First-principles data

optB88-vdW predicts that Zn4Ru2Lu3 in C2/m, monoclinic has an electronic DOS in a window of about ±0.2 eV centered on the Fermi energy of 0.513 states/eV per atom.
PBEsol predicts that ZnCa3O in Pm-3m, cubic has an electronic DOS in a window of about ±0.2 eV centered on the Fermi energy of 0.667 states/eV per atom and a C44 of 42.07 GPa.
MACE-MPA-0 (machine-learned potential) gives ZrY2C3 in P-3m1, trigonal a softest optical mode frequency at q = 0 (negative if unstable) of 101.4 1/cm.
rev-vdW-DF2 predicts that InYSe3 in R3m, rhombohedral has a softest optical mode frequency at q = 0 (negative if unstable) of 28.16 1/cm.
PET-OMat-S (machine-learned potential) predicts that ordered Cd0.5Zn0.5S0.25Te0.75 in R3m, rhombohedral has a C44 of 15.76 GPa, a Voigt-Reuss-Hill Poisson ratio ν_VRH of 0.332, a polycrystalline longitudinal elastic wave velocity vl of 3.389 km s⁻¹, an aggregate shear-wave velocity VS of 1.698 km s⁻¹ and a ΘD (elastic) of 181.7 K.
PBEsol+DMFT gives TaVTi2Se8 in P-1 a largest paramagnetic-state d-shell local moment at long times of 1.571 μ_B, a largest unscreened (instantaneous) d-shell local moment of 2.241 μ_B and a m*/m_band of 2.179.
optB88-vdW gives Sn5C in Fmmm an electronic DOS in a window of about ±0.4 eV centered on the Fermi energy of 0.321 states/eV per atom.
LDA gives C12H32N2Se9 in C2, monoclinic (remark: doubtful) a reciprocal of the direction-averaged inverse hole effective mass of 2.998 m_e.
r2SCAN gives calcium selenite in P21/c, monoclinic (+0.75% biaxial strain in the (010) plane) a lattice parameter a of 6.449 Å, a length of lattice vector b of 6.787 Å, a lattice parameter c of 8.253 Å, a calculated density of 3.853 g/cc, an average nearest-neighbor distance of 1.839 Å and a shortest bond length from O to its first coordination sphere of 1.700 Å.
r2SCAN predicts that half-Heusler NiErSb in F-43m, cubic has a net magnetic moment μ of 1.00 Bohr magnetons per atom.
LDA gives strontium chloride in R-3m, rhombohedral (remark: doubtful: it relaxed to a cell whose proportions differ from the given one's by over 8%) a C44 of 11.12 GPa and a Voigt-Reuss-Hill Poisson ratio ν_VRH of 0.346. Experimentally, SrCl2 (Fm-3m) has a Poisson's ratio of 0.292.
HSE06 predicts that MnBa2TeO6 in P4/mmm, tetragonal (P4/mmm order with 33% unlike pairs) has a computed band gap Eg of 0.00 eV.
PBEsol+DMFT predicts that RbAgRuCl6 in P312 has a largest paramagnetic-state d-shell local moment at long times of 1.754 μ_B and a largest unscreened (instantaneous) d-shell local moment of 2.129 μ_B.
HSE06 gives ordered Ga0.25Al0.75P0.5Sb0.5 in Amm2, orthorhombic a volume of 24.6 Å^3/atom.
rev-vdW-DF2 predicts that rhombohedral graphite (carbon) in R-3m, rhombohedral (+2.4% uniaxial strain along [1-100]) has a volume of 8.9 Å^3/atom. In the lab, unstrained C (R-3m) shows a volume of 8.74 Å³/atom (diffraction).
LDA predicts that carbon dioxide in P42/mnm, tetragonal has a volume of 12.2 Å^3/atom. In experiments on CO2 (Pa-3), the volume is 14.82 Å³/atom (150 K, diffraction).
PET-OMat-S (machine-learned potential) predicts that Au6MnTa in C2/m, monoclinic has a softest optical mode frequency at q = 0 (negative if unstable) of 49.68 1/cm.
LDA predicts that ordered Mo0.75W0.25O3 in Cm, monoclinic (+3% biaxial strain in the (001) plane) has a computed lowest direct bandgap of 1.974 eV.
LDA gives ZrCo2In in Fm-3m a net magnetic moment μ of 0.14 Bohr magnetons per atom.
r2SCAN+D3(BJ) predicts that Zn7Cu in Fmmm (-4.5% biaxial strain in the (010) plane, other dimensions held) (remark: doubtful: the k-mesh, or the interpolation on it, may be too coarse) has an electronic DOS in a window of about ±0.2 eV centered on the Fermi energy of 0.259 states/eV per atom.
r2SCAN+rVV10 predicts that C5FeO5 in C2/c, monoclinic (remark: doubtful) has a reciprocal of the direction-averaged inverse hole effective mass of 6.016 m_e.
PBEsol predicts that NiPdFe in Ama2, orthorhombic has a volume of 12.3 Å^3/atom.
PBEsol gives Ni9ZnP2 in P4/mmm a softest optical mode frequency at q = 0 (negative if unstable) of 85.67 1/cm.
PET-OMat-S (machine-learned potential) gives ZrMo3Se2Te6 in P3m1 (remark: doubtful: it includes the strain energy of another functional's geometry) an E_form of -0.47 eV/atom.
vdW-DF-C09 predicts that L12 Rh3V has an electronic DOS in a window of about ±0.2 eV centered on the Fermi energy of 0.591 states/eV per atom and a mean Fermi speed of 4.905 10⁵ m/s.
r2SCAN+SOC predicts that ordered Au2Sn0.5Ge0.5Sb in Imma, orthorhombic (Imma order with 62% unlike pairs) has an electronic DOS in a window of about ±0.4 eV centered on the Fermi energy of 0.412 states/eV per atom.
PBEsol gives beta-CdUO4 (+1.6% uniaxial strain along [001]) a static dielectric constant ε0 of 15.7.
r2SCAN gives Li7Pt in Fm-3m, cubic (+1% biaxial strain in the (001) plane) a calculated density of 3.249 g/cc, an average nearest-neighbor distance of 2.792 Å, a shortest bond length from Li to its first coordination sphere of 2.792 Å, a longest Li bond length in the first coordination shell of 2.826 Å and a strain along the (001) plane normal of -1.434 %.
PBEsol predicts that Cu5Rh in Cmmm, orthorhombic has an E_form of 0.03 eV/atom.
HSE06 gives ordered W0.75Mo0.25O3 in I4mm, tetragonal (+2% biaxial strain in the (110) plane) a lattice parameter a of 7.489 Å, a lattice parameter c of 8.148 Å, a calculated density of 6.104 g/cc, an average nearest-neighbor distance of 1.806 Å, a shortest bond length from O to its first coordination sphere of 1.692 Å and a longest O bond length in the first coordination shell of 1.902 Å.
r2SCAN gives CsSrCO3F in P-6m2 (-3% biaxial strain in the (11-20) plane, other dimensions held) an elastic strain energy of 14.03 meV per atom and an average in-plane normal stress (+ tensile, − compressive) of -4.191 GPa.
LDA gives ordered Cd0.8Zn0.2S0.2Te0.8 in R3m, rhombohedral (remark: doubtful: the gap is so narrow that the bands may be inverted) a CBM effective mass of 0.05 m_e.